First-principles data

r2SCAN+rVV10 gives rhombohedral BiF6Tl (R-3) an E_form of -2.12 eV/atom.
r2SCAN gives tetragonal Ge2NpPd2 (I4/mmm) an E_form of -0.71 eV/atom.
r2SCAN predicts that orthorhombic PtRh2Te2 (Cmcm) has an E_form of -0.23 eV/atom.
r2SCAN predicts that orthorhombic BGaOs2 (Amm2) has an E_form of -0.04 eV/atom.
vdW-DF3-opt2 gives matlockite-type BiIO an E_form of -1.07 eV/atom.
r2SCAN gives orthorhombic Ca3GeO5 (Pmn2_1) an E_form of -2.86 eV/atom.
r2SCAN predicts that T2-Al2C2Mg has an E_form of -0.19 eV/atom.
r2SCAN+D4 predicts that tetragonal BiClO has an E_form of -1.48 eV/atom. In the lab, BiClO (P4/nmm) shows a formation enthalpy of -87.3 kcal/mol (298 K).
r2SCAN predicts that Ir5Ga4Sn (P4/mmm) has an E_form of -0.33 eV/atom.
r2SCAN+rVV10 predicts that hexagonal AsBeRb (P6_3/mmc) has an E_form of -0.50 eV/atom.
r2SCAN predicts that monoclinic Cu2O3Sn (C2/m) has an E_form of -1.07 eV/atom.
r2SCAN gives cubic AuLi2Pd (Fm-3m) an E_form of -0.49 eV/atom.
r2SCAN predicts that KInO2 (R-3m) has an E_form of -1.82 eV/atom.
r2SCAN+rVV10 predicts that monoclinic O4SiSn2 (C2/c) has an E_form of -2.06 eV/atom.
r2SCAN predicts that Rb3AlS3 (C2/m) has an E_form of -1.48 eV/atom.
r2SCAN gives hexagonal B2PrPt6 (P6/mmm) an E_form of -0.69 eV/atom.
r2SCAN+U gives cubic CsFeO2 (Fd-3m) an E_form of -1.76 eV/atom.
r2SCAN predicts that Rh2SnGe (P21/c) has an E_form of -0.56 eV/atom.
r2SCAN+rVV10 gives orthorhombic Sb2Sc2ThZr (P222_1) an E_form of -0.78 eV/atom.
PBE predicts that cubic AlPt3 has an E_form of -0.68 eV/atom. In experiments on AlPt3 (P4/mbm), the formation enthalpy is -280 kJ/mol (quoted from the de Boer 1988 and Pretorius 1991 compilations).
r2SCAN predicts that tetragonal PPt5Zr (P4/mmm) has an E_form of -0.85 eV/atom.
r2SCAN gives Rb2Cu9S6 (Pmm2) an E_form of -0.45 eV/atom.
r2SCAN+rVV10 predicts that monoclinic Te3Th (P2_1/m) has an E_form of -1.14 eV/atom.
r2SCAN predicts that hexagonal Al2Pd3Th (P6/mmm) has an E_form of -0.81 eV/atom.